{"compound": "EuCdGeSe4", "space_group": "Ama2", "method": "HSEsol", "calculated bandgap [eV]": 1.6, "measured": "band gap = 2.25 eV (orthorhombic)"}
{"compound": "Th3N4", "space_group": "R-3m", "method": "r2SCAN, corrected for spin-orbit coupling", "calculated bandgap [eV]": 1.7, "measured": "band gap = 1.7 eV"}
{"compound": "InVO4", "space_group": "Cmcm", "method": "LDA", "calculated bandgap [eV]": 3.2}
{"compound": "Cs2AgF4", "space_group": "Cmce", "method": "r2SCAN+rVV10", "calculated bandgap [eV]": 0.7, "measured": "Cs2AgF4 (phase not stated): optical gap = 2.2 eV (charge-transfer absorption, optical absorption)"}
{"compound": "post-perovskite calcium iridate", "method": "r2SCAN+rVV10", "calculated bandgap [eV]": 0.0, "measured": "band gap = 0.34 eV (post-perovskite, resistivity)"}
{"compound": "BiCuOSe (bismuth copper oxyselenide)", "space_group": "P4/nmm", "system": "structure from r2SCAN relaxation", "method": "r2SCANh", "calculated bandgap [eV]": 1.1, "measured": "band gap = 0.8 eV (ZrCuSiAs type)"}
{"compound": "SrBi2O6", "space_group": "P-31m", "system": "structure from r2SCAN relaxation", "method": "HSE06", "calculated bandgap [eV]": 2.8, "measured": "band gap = 1.93 eV (PbSb2O6 type)"}
{"compound": "SrCd2Sb2", "space_group": "P-3m1", "system": "cell and ions relaxed in r2SCAN+rVV10", "method": "LC-ωPBE", "calculated bandgap [eV]": 4.5}
{"compound": "gamma-CuBr", "space_group": "F-43m", "method": "r2SCAN0", "calculated bandgap [eV]": 3.1, "measured": "band gap = 2.94 eV (cubic, 300 K, direct)"}
{"compound": "KYbSiS4", "space_group": "P2_1", "system": "structure from r2SCAN relaxation", "method": "PBE0", "calculated bandgap [eV]": 2.8, "measured": "KYbSiS4 (monoclinic): band gap = 2.34 eV (single crystal)"}
{"compound": "Pb5S2I6", "space_group": "C2/m", "system": "cell and ions relaxed in r2SCAN+rVV10", "method": "LC-ωPBE", "calculated bandgap [eV]": 6.8, "measured": "optical gap = 2.0 eV (single crystal, 298 K, approximate value, reflectance)"}
{"compound": "cotunnite-type lead(II) bromide", "system": "cell and ions relaxed in r2SCAN+rVV10", "method": "HSE06 with spin-orbit coupling", "calculated bandgap [eV]": 3.4, "measured": "optical gap = 3.97 eV (8 K, polarized reflectance)"}